cubic ordered Rb₀.₅K₀.₅CaF₃ in No. 225 (+2% uniaxial strain parallel to [001]) was studied in WC, where its electron effective mass equals 0.53 m₀.
Within DFT-HSE06, trigonal PtNF in No. 156 (P = 2 GPa) is found to have a calculated Eg^dir of 2.522 eV.
tetragonal yttrium orthotantalate in No. 115 (P = 12 GPa) was studied in DFT-PBEsol, where its a-axis lattice constant equals 3.504 angstrom, its c equals 5.182 angstrom, its crystal density equals 8.716 g/cm^3, its average nearest-neighbor distance equals 2.092 angstrom, its shortest bond length from Ta to its first coordination sphere equals 2.026 angstrom and its longest Ta–X distance (X = first-shell neighbor) equals 2.199 angstrom. In the lab, YTaO4 (phase not stated) at ambient pressure shows a density of 7.5 g/cm³ (Nb-activated phosphor).
Within DFT-r2SCAN, rhombohedral HfSi₅N₈ in No. 166 is found to have an electron effective mass of 0.47 m₀.
WSn2NbS8 in P3m1 was studied in DFT (LDA), where its mean atomic volume equals 19.2 A^3/atom.
Within DFT-PBEsol, cubic indium metal in No. 229 is found to have a crystal density of 7.363 g/cm^3, an average nearest-neighbor distance of 3.228 angstrom, an a-axis lattice constant of 3.727 angstrom and an In-site bond length averaged over the 8 nearest neighbours of 3.228 angstrom. As measured, In (distorted fcc, I4/mmm) has a density of 7.3 g/cm³.
trigonal ordered Sb₂Se₀.₅S₀.₅ in No. 164 was studied in DFT (LDA) (remark: doubtful: it includes the strain energy of another functional's geometry), where its ΔHf equals -0.11 eV atom⁻¹.
A sheet of GeSc2SeTe3 (+1% biaxial strain in its plane) was studied in MS2 (remark: doubtful), where its ionisation energy equals 4.80 eV.
rock-salt vanadium(III) nitride was studied in PET-OMat-S (machine-learned potential), where its mean atomic volume equals 8.8 A^3/atom. When it is measured, the volume is 8.77 Å³/atom (diffraction).
Within r2SCAN+rVV10, hexagonal gallium mononitride in No. 194 is found to have a mean atomic volume of 15.3 A^3/atom. Measurements on GaN (P63mc) find a volume of 11.52 Å³/atom (diffraction).
Pb2SnTiO6 in Amm2 was studied in SevenNet-l3i5 (machine-learned potential), where its ΔHf equals -1.84 eV atom⁻¹.
B2 nickel monoaluminide ([001] axis strained by +3.6%, remaining dimensions unchanged) was studied in DFT-PBE, where its DOS within ~0.2 eV of EF equals 0.431 states/eV per atom, its ⟨vF⟩ equals 6.804 10⁵ m/s, its strain energy equals 9.928 meV atom⁻¹ and its uniaxial tensile stress (negative in compression) equals 6.657 GPa.
monoclinic NbPt₂Se₆ in No. 12 was studied in PBE+D3(BJ), where its a-axis lattice constant equals 12.78 angstrom, its b-axis length equals 3.659 angstrom, its c equals 8.386 angstrom, its crystal density equals 8.314 g/cm^3, its average nearest-neighbor distance equals 2.543 angstrom and its ∠(a, c) of the conventional cell equals 102.9 degrees.
Within DFT-PBE, cubic TaNiSi in No. 216 is found to have a DOS within ~0.2 eV of EF of 0.743 states/eV per atom, a ⟨vF⟩ of 3.738 10⁵ m/s, a Voigt–Reuss–Hill shear modulus of 71.39 GPa, a Young's modulus (Voigt–Reuss–Hill average) of 190.0 GPa, a single-crystal elastic constant C11 of 276.6 GPa and a single-crystal elastic constant C12 of 142.2 GPa.
Within SevenNet-0 (machine-learned potential), HgZnF4 in Cmmm is found to have a bulk modulus K of 85 GPa.
rhombohedral BiSbSe₂Te in No. 160 (-0.75% equibiaxial strain in (0001)) was studied in DFT-HSE06, where its calculated bandgap equals 0.71 eV. Experiment gives unstrained BiSbSe2Te (alloy, R-3m) a band gap of 0.26 eV (5 K, onset of infrared transmittance).
Within DFT-PBE, tetragonal Zn₃SnTe₄ in No. 123 (remark: without LO-TO splitting) is found to have a maximum zone-center phonon frequency (no LO-TO splitting) of 137 cm⁻¹.
Within SevenNet-0 (machine-learned potential), trigonal K₃CuCr₂O₈ in No. 164 (remark: without LO-TO splitting) is found to have a maximum zone-center phonon frequency (no LO-TO splitting) of 960 cm⁻¹.
Within DFT-PBE, Fe2Pt3PdNi2 in Pmm2 (-2.4% uniaxial strain along [001], other dimensions held) is found to have a total magnetic moment per atom of 1.13 Bohr magnetons per atom.
Within GFN1-xTB (tight binding), orthorhombic HfTi₄C₂N₃ in No. 44 (+2% equibiaxial strain in (001)) is found to have a mean atomic volume of 10.0 A^3/atom.
tetragonal ZrCrN₂ in No. 123 was studied in PET-OMat-S (machine-learned potential) (remark: without LO-TO splitting), where its maximum zone-center phonon frequency (no LO-TO splitting) equals 528 cm⁻¹.
tetragonal anhydrous beryllium sulfate (P = 4 GPa) was studied in DFT-PBE (remark: without LO-TO splitting), where its maximum zone-center phonon frequency (no LO-TO splitting) equals 1081 cm⁻¹.
cubic LaPbAlNbO₆ in No. 216 was studied in rSCAN, where its calculated bandgap equals 0.00 eV.
rhombohedral Ta₄MoC₅ in No. 166 was studied in DFT-PBE, where its DOS within ~0.2 eV of EF equals 0.359 states/eV per atom.
rhombohedral ordered Ge₀.₅Si₂.₅C in No. 160 (+2% equibiaxial strain in (0001)) was studied in GFN1-xTB (tight binding) (remark: doubtful: it relaxed to a cell whose proportions differ from the given one's by over 8%), where its mean atomic volume equals 17.0 A^3/atom.
trigonal SnGeSbGaTe₅ in No. 156 was studied in r2SCAN+rVV10 (remark: doubtful: it includes the strain energy of another functional's geometry), where its ΔHf equals -0.13 eV atom⁻¹.
Within AM05, PtNiGe3 in P3m1 is found to have a DOS within ~0.2 eV of EF of 0.481 states/eV per atom.
Within HSE06@PBE, trigonal ZrSiC₂ in No. 156 is found to have a calculated Eg^dir of 1.426 eV.
Within DFT (LDA), orthorhombic ordered Mo₀.₂₅W₀.₇₅S₂ in No. 44 is found to have a calculated bandgap of 0.70 eV. When Mo0.25W0.75S2 (alloy, P63/mmc) is measured, the optical gap is 1.9 eV (1 layer, reflectance contrast at room temperature).
HfZr3O8 in C2/m was studied in PBE0@PBE, where its calculated Eg^dir equals 6.399 eV.
Within DFT-PBEsol, monoclinic ordered Sn₀.₂₅Ge₀.₆₂₅Si₀.₁₂₅ in No. 6 (+1.5% uniaxial strain parallel to [100]) is found to have an a-axis lattice constant of 7.286 angstrom, a b-axis length of 4.115 angstrom, a c of 13.55 angstrom, a crystal density of 5.138 g/cm^3, an average nearest-neighbor distance of 2.499 angstrom and a shortest bond length from Ge to its first coordination sphere of 2.442 angstrom.
LaLuAl2O6 in R3 (-0.5% biaxial strain in the (0001) plane) was studied in CHGNet 0.3.0 (machine-learned potential), where its mean atomic volume equals 10.7 A^3/atom.